Computed values

Q: What does r2SCAN give for YZrRuIr in F-43m?
A: The cell volume per atom is 18.5 Å3/atom.

Task: estimate the r2SCAN+U result for Tl$_2$Co$_3$AcF$_{12}$ in R-3.
Answer: cell volume per atom 15.2 Å3/atom

Q: What does r2SCAN give for Sc$_8$As$_3$PTe$_4$ in R-3m?
A: The cell volume per atom is 22.7 Å3/atom.

Task: estimate the r2SCAN result for Yb$_2$CoIr$_3$ in R-3m.
Answer: cell volume per atom 16.9 Å3/atom

Q: What does r2SCAN+rVV10 give for Pt$_3$RhTe$_8$ in R-3m?
A: The cell volume per atom is 27.0 Å3/atom.

Task: estimate the r2SCAN result for K2NbF7 in P21/c.
Answer: cell volume per atom 15.6 Å3/atom
When K2NbF7 (P21/c) is measured, the volume is 15.75 Å³/atom (diffraction).

Q: What does r2SCAN give for Mg$_6$PdAg$_2$ in P-3m1?
A: The cell volume per atom is 18.7 Å3/atom.

Task: estimate the r2SCAN result for Co2GaScY in Imm2, no. 44.
Answer: cell volume per atom 17.1 Å3/atom

Task: estimate the r2SCAN result for MnSn in P6/mmm.
Answer: cell volume per atom 20.1 Å3/atom

Task: estimate the r2SCAN+rVV10 result for LiCd$_2$AlTe$_4$ in I-4.
Answer: cell volume per atom 31.8 Å3/atom

Q: What does r2SCAN give for CaNiCuAs2 in I-4m2?
A: The cell volume per atom is 16.9 Å3/atom.

Task: estimate the r2SCAN result for CuInVO5 in P21/c.
Answer: cell volume per atom 12.4 Å3/atom

Q: What does r2SCAN give for Mg$_2$Cu$_3$Ge$_2$ in C2/m?
A: The cell volume per atom is 15.5 Å3/atom.

Q: What does r2SCAN give for La$_2$Cu$_3$AuGe$_4$ in P-4m2?
A: The cell volume per atom is 18.8 Å3/atom.

Q: What does r2SCAN give for YIrO$_4$ in P2$_1$/c?
A: The cell volume per atom is 12.1 Å3/atom.

Q: What does r2SCAN give for Fe$_5$Sn in P-3m1?
A: The cell volume per atom is 13.1 Å3/atom.